First-principles data

| crystal | symmetry | method | remark | formation energy [eV per atom] | experiment |
|---|---|---|---|---|---|
| InBAlAs3 | Cm | PET-OMat-S (machine-learned potential) | - | -0.09 | - |
| SnCSi2Se8 | P3m1 | r²SCAN | doubtful: it includes the strain energy of another functional's geometry | 0.36 | - |
| Ta2NbN3 | P-6 | SevenNet-0 (machine-learned potential) | - | -0.95 | - |
| VSe | P63mc | PBEsol | - | -0.18 | - |
| InAl5As6 | P3m1 | r²SCAN | doubtful: it includes the strain energy of another functional's geometry | -0.58 | - |
| Pt7Cu | Fm-3m | PBEsol | doubtful: it includes the strain energy of another functional's geometry | -0.05 | - |
| Mn2AlBi | Pmn21 | LAK | doubtful: it includes the strain energy of another functional's geometry | 0.26 | - |
| Li3SrInTe4 | P-43m | PBE | - | -0.76 | - |
| Ti2RuAl | P4/mmm | PBEsol | doubtful: it includes the strain energy of another functional's geometry | -0.49 | - |
| CsKAu2 | P4/mmm | PET-OMat-S (machine-learned potential) | - | -0.32 | - |
| SiMo4Ge7 | Pm | PET-OMAD-S (machine-learned potential) | - | -0.28 | - |
| Ba2SbNbSe6 | P-3m1 | PET-MAD-S 1.6 (machine-learned potential) | - | -1.26 | - |
| GePtS2Se2 | P2/m | PET-OMAD-S (machine-learned potential) | doubtful: it includes the strain energy of another functional's geometry | -0.34 | - |
| RuTeSe | Pmn21 | PBEsol | - | -0.38 | - |
| Hf3SnO8 | P4/mmm | PBEsol | doubtful: it includes the strain energy of another functional's geometry | -3.08 | - |
| Mg3Zn5O8 | Cm | PBE | - | -1.88 | - |
| HgZn3S3Se | P3m1 | optB88-vdW | - | -0.72 | - |
| W2MoSi6 | C222 | r2SCAN+rVV10 | - | -0.33 | - |
| Ga7P6As | R3m | PBE | - | -0.41 | - |
| Mo2Ni | Fm-3m | r²SCAN | doubtful: it includes the strain energy of another functional's geometry | 0.73 | - |
| MoTeBr | F-43m | SevenNet-l3i5 (machine-learned potential) | - | -0.41 | - |
| CdSiSb2 | R3m | LDA | - | 0.21 | - |
| CsNiSiO4 | P31c | PBE+U | - | -2.14 | - |
| alpha-Si3N4 | P31c | PBE+D3 | doubtful: it includes the strain energy of another functional's geometry | -1.23 | formation enthalpy = -828.7 kJ/mol (powder, 298.15 K, fluorine combustion calorimetry) |
| In3Au | Fm-3m | PBEsol | - | 0.01 | - |
| Y2MnAsO7 | Imma | PBE+U | - | -2.90 | - |
| Fe6PtNi | P4/mmm | PBE | - | -0.02 | - |
| Al6PAs5 | Pm | PBEsol | - | -0.45 | - |
| MoReSn2S8 | P3m1 | LDA | doubtful: it includes the strain energy of another functional's geometry | -0.42 | - |
| GeSi3C3Sn | C2 | PET-OMAD-S (machine-learned potential) | - | 0.24 | - |
| WSTe | P-6m2 | MACE-MPA-0 (machine-learned potential) | doubtful: it includes the strain energy of another functional's geometry | -0.37 | - |
| NbTiSe2Te2 | P3m1 | PET-OMat-S (machine-learned potential) | doubtful: it includes the strain energy of another functional's geometry | -0.72 | - |